First-principles data

Crystal & Symmetry & Case & Functional & Remark & Result & measured \\
\hline
PdAl2 & P-62m & - & DFT (LDA) & - & D(E) averaged from about 0.2 eV below to about 0.2 eV above E$_{F}$ 0.324 states/eV per atom & - \\
tetragonal Zr$_{3}$Mg & I4/mmm & +1.5% biaxial strain parallel to (001), zero out-of-plane strain & DFT-r2SCAN & doubtful: the average over energy may be far from the value at the Fermi level itself, and can even change the other way & D(E) averaged from about 0.2 eV below to about 0.2 eV above E$_{F}$ 0.813 states/eV per atom & - \\
tetragonal MnBaGe & P4/nmm & (100) in-plane biaxial strain of -1% & TM & - & D(E) averaged from about 0.2 eV below to about 0.2 eV above E$_{F}$ 0.890 states/eV per atom; spin polarization P close to the Fermi level -30.19 %; max. atomic spin moment m$_{s}$ 3.647 Bohr magnetons & unstrained MnBaGe (P4/nmm): ordered moment = 3.7 μB (powder, for Mn, neutron diffraction) \\
orthorhombic RhY$_{2}$Ge & Amm2 & cell parameters taken from Y$_{2}$AuGe & r2SCAN-L & - & D(E) averaged from about 0.2 eV below to about 0.2 eV above E$_{F}$ 0.809 states/eV per atom; average v$_{F}$ 2.876 10⁵ m/s & - \\
orthorhombic CrMo$_{3}$ & Immm & (001) in-plane biaxial strain of +2% & DFT (LDA) & - & D(E) averaged from about 0.2 eV below to about 0.2 eV above E$_{F}$ 0.713 states/eV per atom; average v$_{F}$ 5.775 10⁵ m/s & - \\
cubic AuFe$_{4}$Sc & F$\bar{4}$3m & - & DFT-HSE06 & - & D(E) averaged from about 0.2 eV below to about 0.2 eV above E$_{F}$ 0.415 states/eV per atom; spin polarization P close to the Fermi level -23.38 %; max. atomic spin moment m$_{s}$ 3.006 Bohr magnetons & - \\
orthorhombic Ti$_{2}$NbHfC$_{4}$ & Pmm2 & - & DFT-PBEsol & - & D(E) averaged from about 0.2 eV below to about 0.2 eV above E$_{F}$ 0.245 states/eV per atom; Hill shear modulus 197.2 GPa; Young's modulus (Voigt–Reuss–Hill average) 477.2 GPa; Poisson's ratio ν$_{H}$ in the Hill approximation 0.210; longitudinal wave speed c$_{L}$ in a polycrystal 8.195 km s⁻¹; transverse acoustic velocity v$_{T}$ in polycrystalline form 4.966 km s⁻¹ & - \\
MoPt & Pmma & +1% uniaxial strain along [001] & DFT-HSE06 & - & D(E) averaged from about 0.2 eV below to about 0.2 eV above E$_{F}$ 0.391 states/eV per atom; average v$_{F}$ 5.950 10⁵ m/s; E$_{strained}$ − E$_{unstrained}$ 2.042 meV atom⁻¹; stress along the uniaxial loading direction (positive for tension) 4.397 GPa & - \\
orthorhombic ZnPtHf$_{4}$ & Cmmm & - & DFT-r2SCAN & - & D(E) averaged from about 0.2 eV below to about 0.2 eV above E$_{F}$ 0.605 states/eV per atom & - \\
cubic AlNiSb & F$\bar{4}$3m & - & HISS & - & D(E) averaged from about 0.2 eV below to about 0.2 eV above E$_{F}$ 0.199 states/eV per atom; average v$_{F}$ 7.835 10⁵ m/s; Hill shear modulus 51.89 GPa; Young's modulus (Voigt–Reuss–Hill average) 136.6 GPa; C$_{11}$ 180.8 GPa; C$_{12}$ 95.85 GPa & - \\
tetragonal Li$_{2}$Ca$_{3}$Sr & P4mm & cell parameters taken from SrCa$_{3}$Zn$_{2}$ & OFR2 & - & D(E) averaged from about 0.2 eV below to about 0.2 eV above E$_{F}$ 0.997 states/eV per atom & - \\
BaAg2Sn3 & P6/mmm & - & BLYP & - & D(E) averaged from about 0.2 eV below to about 0.2 eV above E$_{F}$ 0.440 states/eV per atom & - \\